DFT results

Zn3S2Se [P3m1], neutral Li interstitial, 36-atom cell / DFT (r2SCAN) / calculated max. energy gap near EF: 1.909 eV / calculated energy of the lowest unoccupied state relative to the highest occupied state: 0.000 eV
Ga4Te3S [P1], Fe substituting for Ga (site 4 of 4), 1 in 16 / r²SCAN+D3(BJ) / calculated max. energy gap near EF: 0.260 eV / calculated energy of the lowest unoccupied state relative to the highest occupied state: 0.260 eV
FePI [Pmn21], antimony substituting for phosphorus (SbP), 1/8 substitution / optB86b-vdW / calculated max. energy gap near EF: 0.277 eV / calculated energy of the lowest unoccupied state relative to the highest occupied state: 0.277 eV
Cu2ScGaO4 [P-3m1] / hybrid DFT (HSE06) / calculated max. energy gap near EF: 2.361 eV / calculated energy of the lowest unoccupied state relative to the highest occupied state: 2.361 eV
Sc2InAlN4 [Pmm2], tin substituting for aluminum (SnAl), 1/4 substitution / DFT (PBEsol) / calculated max. energy gap near EF: 1.248 eV / calculated energy of the lowest unoccupied state relative to the highest occupied state: 0.000 eV
GeSiC2 [Amm2], gallium substituting for germanium (GaGe) (site 3 of 3), 1/8 substitution / GFN1-xTB (tight binding) (remark: doubtful: it relaxed to a cell whose proportions differ from the given one's by over 8%) / calculated max. energy gap near EF: 1.693 eV / calculated energy of the lowest unoccupied state relative to the highest occupied state: 0.000 eV
Al2H3P3O9 [P63/m], chlorine substituting for oxygen (ClO) (2-fold site), 1/18 substitution / RPBE / calculated max. energy gap near EF: 2.579 eV / calculated energy of the lowest unoccupied state relative to the highest occupied state: 1.234 eV
Al5P3Sb2 [I-4m2], Zn substituting for Al (site 2 of 3), 20% Zn / DFT (r2SCAN) / calculated max. energy gap near EF: 0.585 eV / calculated energy of the lowest unoccupied state relative to the highest occupied state: 0.000 eV
ZnTe [P6422] / DFT (PBE) / calculated max. energy gap near EF: 0.545 eV / calculated energy of the lowest unoccupied state relative to the highest occupied state: 0.545 eV; vs measured: ZnTe (cubic, F-43m): band gap = 2.26 eV (300 K)
Zr2Rh2BiSb [R3m] / DFT (LDA) / calculated max. energy gap near EF: 1.054 eV / calculated energy of the lowest unoccupied state relative to the highest occupied state: 1.054 eV
zinc-blende CdSe [F-43m] / DFT (PBEsol) / calculated max. energy gap near EF: 0.356 eV / calculated energy of the lowest unoccupied state relative to the highest occupied state: 0.356 eV; vs measured: band gap = 1.7 eV (zincblende, 300 K)
Rb2Li2SeS [P21/m], neutral vacant selenium site (VSe), 24-site supercell / DFT (PBEsol) / calculated max. energy gap near EF: 1.790 eV / calculated energy of the lowest unoccupied state relative to the highest occupied state: 0.910 eV
hexagonal diamond Si, neutral hydrogen interstitial (H_i), 36-site supercell / GFN1-xTB (tight binding) / calculated max. energy gap near EF: 0.223 eV / calculated energy of the lowest unoccupied state relative to the highest occupied state: 0.000 eV; vs measured: undoped Si (4-layer polytype, P63/mmc): band gap = 1.2 eV (optical transmission)
ScAlN2 [P3m1], neutral vacant nitrogen site (VN) (next to 3 Al and 1 Sc), 36-site supercell / DFT (PBEsol) / calculated max. energy gap near EF: 1.428 eV / calculated energy of the lowest unoccupied state relative to the highest occupied state: 0.000 eV
Ga3As2P [I-4m2] / PBE0@PBE / calculated max. energy gap near EF: 2.312 eV / calculated energy of the lowest unoccupied state relative to the highest occupied state: 2.312 eV
NaSnP [Cmc21], germanium substituting for phosphorus (GeP), +1% biaxial strain in the (10-10) plane (indexed on the ordered cell), 1 in 8 / DFT (PBEsol) / calculated max. energy gap near EF: 0.335 eV / calculated energy of the lowest unoccupied state relative to the highest occupied state: 0.000 eV; vs measured: undoped NaSnP (P63mc): band gap = 0.95 eV (powder, diffuse reflectance)
CdZn3S2Se2 [P3m1] / DFT (PBE) / calculated max. energy gap near EF: 0.699 eV / calculated energy of the lowest unoccupied state relative to the highest occupied state: 0.699 eV
Li5AgCl6 [P-3m1], sulfur substituting for chlorine (SCl) (site 2 of 3), 1/24 substitution / DFT (PBEsol) / calculated max. energy gap near EF: 2.940 eV / calculated energy of the lowest unoccupied state relative to the highest occupied state: 0.000 eV
2H-SiC [P63mc], As substituting for C, 1 in 24 / PBE0 / calculated max. energy gap near EF: 2.983 eV / calculated energy of the lowest unoccupied state relative to the highest occupied state: 0.000 eV; vs measured: undoped SiC (2H, P63mc): band gap = 3.2 eV
WMo3S2Se6 [Cm], neutral vacant molybdenum site (VMo) (site 1 of 3), 24-site supercell / HSE06@PBE / calculated max. energy gap near EF: 0.306 eV / calculated energy of the lowest unoccupied state relative to the highest occupied state: 0.306 eV
NaLiC2 [C2], neutral C vacancy (site 3 of 3), 24-atom cell / PBE0@PBE (remark: doubtful) / calculated max. energy gap near EF: 2.564 eV
MgCdZnO3 [Cm], under +1% of biaxial strain in the (11-20) plane / DFT (LDA) / calculated max. energy gap near EF: 0.856 eV / calculated energy of the lowest unoccupied state relative to the highest occupied state: 0.856 eV
HfGeO4 [I41/a], niobium substituting for hafnium (NbHf), 1/4 substitution / HSE06@PBE / calculated max. energy gap near EF: 3.227 eV / calculated energy of the lowest unoccupied state relative to the highest occupied state: 2.304 eV / total spin moment ms of the cell: 1 μ_B / largest local spin magnetic moment μ_spin: 0.733 μ_B
B6P [R-3m], neutral phosphorus antisite on the boron site (PB) (next to 5 B and 1 P), 28-site supercell / DFT (LDA) / calculated max. energy gap near EF: 1.519 eV / calculated energy of the lowest unoccupied state relative to the highest occupied state: 0.000 eV; vs measured: undoped B6P (R-3m): band gap = 3.3 eV (300 K, indirect)